Simulation summary

Ba₂AsI (space group R3̄m, No. 166) was studied in PBEsol, where its volume equals 40 Å³/atom.

TiNbC₂ (space group P6̄m2, No. 187) was studied in PET-OMAD-S (machine-learned potential), where its volume equals 12 Å³/atom.

SrInP (space group P3m1, No. 156) was studied in PET-OMAD-S (machine-learned potential), where its volume equals 27 Å³/atom.

Within PBEsol, OsGa₃ (space group P4₂/mnm, No. 136) (under biaxial strain of +2.4% in the (001) plane) is found to have a volume of 18 Å³/atom.

Within r2SCAN+SOC, TiNb₂ (space group Cmmm, No. 65) is found to have a volume of 18 Å³/atom.

In the lab, Li2O (Fm-3m) shows a volume of 8.26 Å³/atom (diffraction). Li₂O (lithia) (space group P4₂/mnm, No. 136) was studied in LDA, where its volume equals 9 Å³/atom.

Within PBEsol, CaZrHf2O7 (space group C2) is found to have a volume of 15 Å³/atom.

CdZnS2 (space group P-4m2) (+1.6% uniaxial strain along [001]) was studied in PET-OMat-S (machine-learned potential), where its volume equals 23 Å³/atom.

Within HSE12s, Ta₃Cu₂ (space group I4/mmm, No. 139) is found to have a volume of 16 Å³/atom.

GeSi₂ (space group I4̄m2, No. 119) (under biaxial strain of -2% in the (001) plane) was studied in SCAN, where its volume equals 20 Å³/atom.

Within r2SCAN, low-temperature orthorhombic sodium cyanide (space group Pmmn, No. 59) is found to have a volume of 16 Å³/atom.

Within r2SCAN+D3(BJ)-ATM, NaGaSe2 (space group I-42d) is found to have a volume of 26 Å³/atom.